Computed values

According to r²SCAN+rVV10, AgFe2GaTe4 [I-42m] has a formation enthalpy of -0.12 eV per atom.
At the r²SCAN+rVV10 level, henmilite (Ca2Cu[B(OH)4]2(OH)4) shows a formation enthalpy of -1.69 eV per atom.
At the r²SCAN level, Hf2InC MAX phase [P63/mmc] shows a formation enthalpy of -0.82 eV per atom.
At the r²SCAN level, SrCaH4 [Pnma] shows a formation enthalpy of -0.65 eV per atom.
According to r²SCAN, BaYTl2 [P4/mmm] has a formation enthalpy of -0.49 eV per atom.
According to r²SCAN, V5Te4 [C2/m] (no spin) has a formation enthalpy of -0.40 eV per atom.
According to r²SCAN+rVV10, Ag2HgSnTe3S [Cm] has a formation enthalpy of -0.17 eV per atom.
At the r²SCAN level, MoCoAs [Pnma] shows a formation enthalpy of -0.12 eV per atom.
According to r²SCAN, TiV2 [P6/mmm] has a formation enthalpy of 0.14 eV per atom.
At the r²SCAN level, Tb2C2Te [C2/c] shows a formation enthalpy of -0.94 eV per atom.
At the HSE level, LiCaFeF6 [P-31c] shows a formation enthalpy of -3.26 eV per atom.
At the r²SCAN+rVV10 level, Al4CO4 [Cmc2_1] shows a formation enthalpy of -2.53 eV per atom. As measured, it has a formation enthalpy of -2303 kJ/mol, or -2.652 eV/atom (powder, 298.15 K, vapour pressure measurements).
According to r²SCAN, Th4Ge3N2 [I4/mmm] has a formation enthalpy of -1.13 eV per atom.
At the r²SCAN+rVV10 level, AlSiTe3 [P-31m] shows a formation enthalpy of -0.32 eV per atom.
At the r²SCAN+D4 level, C2H6Te2 [C2/c] shows a formation enthalpy of -0.06 eV per atom.
According to r²SCAN+U, Ba4Nd4Cu4MnTi3O22 [P4mm] has a formation enthalpy of -2.84 eV per atom.